{"formula": "ScKH2As2O8", "sg": "C2/c", "xc": "r2SCAN+rVV10", "total magnetic moment per atom [μB per atom]": 0.00}
{"formula": "HgB3O5", "sg": "P-1", "xc": "r2SCAN", "total magnetic moment per atom [μB per atom]": 0.00}
{"formula": "LaFeMoO6", "sg": "P21/m", "xc": "HSE06", "HSE06 band gap [eV]": 2.86}
{"formula": "Bi4NiCoO8", "sg": "P-1", "xc": "r2SCAN+U", "remark": "the magnetic order is undecided", "total magnetic moment per atom [μB per atom]": 0.00}
{"formula": "CuS2", "sg": "Pnma", "case": "non-spin-polarized", "xc": "r2SCAN", "volume [Å³/atom]": 18.9, "experimental value": "CuS2 (P21): volume = 15.50 Å³/atom (293 K, diffraction)"}
{"formula": "wurtsalt ZrZnN2", "xc": "HSE06", "calculated direct gap Eg^dir [eV]": 3.94}
{"formula": "Pa2SrO6", "sg": "Immm", "xc": "r2SCAN", "mass per unit volume [g/cc]": 8.78, "energy above the convex hull of competing phases [meV atom⁻¹]": 11, "energy of cohesion [eV atom⁻¹]": 7.34}
{"formula": "VNiK2Cl6", "sg": "I4/m", "xc": "r2SCAN+rVV10", "total magnetic moment per atom [μB per atom]": 0.00}
{"formula": "Y2O3", "sg": "R-3c", "case": "compare: structure", "xc": "LDA against the same structure", "E − E_ref (LDA, ref: lower-energy structure in the trial report) [meV atom⁻¹]": 51}
{"formula": "LaPt5", "sg": "P6/mmm", "xc": "PBE", "compression modulus [GPa]": 179}
{"formula": "GaMnF5", "sg": "C2/c", "xc": "r2SCAN+U", "volume [Å³/atom]": 12.8}
{"formula": "Sc4C3", "sg": "I-43d", "xc": "r2SCAN+rVV10", "formation enthalpy [eV atom⁻¹]": -0.67}
{"formula": "Ni3NaK2O6", "sg": "C2/m", "xc": "r2SCANh", "energy gap at the r²SCANh level [eV]": 1.71, "Eg,dir − Eg (r2SCANh) [eV]": 0.23}
{"formula": "B2C2N", "sg": "R-3m", "xc": "r2SCAN", "G [GPa]": 301.7, "elastic modulus [GPa]": 705}
{"formula": "Cr2HgS4", "sg": "Fd-3m", "xc": "r2SCAN+rVV10", "largest atomic magnetic moment [μB]": 2.78, "volume magnetization μ0M [T]": 0.52, "ferromagnetic stabilization energy relative to the lowest competing magnetic order [meV per magnetic atom]": 15, "experimental value": "ordered moment = 2.7 μB (for Cr, 1.5 K, neutron powder diffraction), saturation moment per atom = 0.8571 μB (2 K, SQUID magnetometry)"}
{"formula": "W4ReSi3", "sg": "I4/mcm", "xc": "r2SCAN", "mass per unit volume [g/cc]": 14.78, "energy above the convex hull of competing phases [meV atom⁻¹]": 78, "energy of cohesion [eV atom⁻¹]": 6.82, "total density of states (TDOS) at EF [per eV per atom]": 0.64}
{"formula": "FeZrP", "sg": "Pnma", "xc": "r2SCAN", "volume [Å³/atom]": 14.1}
{"formula": "Rh7Ti9", "sg": "Pm-3m", "xc": "PBE", "calculated Eg [eV]": 0.00}
{"formula": "Bi2SnCd2", "sg": "P-3m1", "xc": "r2SCAN", "mass per unit volume [g/cc]": 6.96, "energy above the convex hull of competing phases [meV atom⁻¹]": 70, "energy of cohesion [eV atom⁻¹]": 1.92, "total density of states (TDOS) at EF [per eV per atom]": 0.18}
{"formula": "Th2GdO5F", "sg": "P-3m1", "case": "U: 5, valence: 3", "xc": "r2SCAN+U, with Gd³⁺ and U = 5 eV", "energy position of the topmost occupied 4f state from r²SCAN+U [eV]": -4.7, "position of the lowest unoccupied 4f level (r2SCAN+U) [eV]": 6.9}
{"formula": "TiSr2O4", "sg": "P21/c", "xc": "r2SCANh", "calculated Eg [eV]": 5.74, "experimental value": "TiSr2O4 (I4/mmm): band gap = 3.52 eV (powder, 295 K, diffuse reflectance)"}
{"formula": "kuramite SnCu3S4", "xc": "LDA", "total magnetic moment per atom [μB per atom]": 0.00}
{"formula": "delafossite CrCuO2", "xc": "r2SCAN+U", "volume [Å³/atom]": 10.9, "experimental value": "volume = 10.91 Å³/atom (diffraction)"}
{"formula": "ZrSc3CaSi5", "sg": "Ama2", "xc": "PBE", "total magnetic moment per atom [μB per atom]": 0.00}